Benchmark for NdCrO3 (Pm-3m)

Lattice constant a. Calculations give 3.789 Å with PBEsol. Measurements give 3.89 Å (diffraction).

Volume. Calculations give 11.82 Å³/atom with PET-OMat-S (machine-learned potential) and 10.88 Å³/atom with PBEsol. Experiment gives 11.77 Å³/atom (diffraction).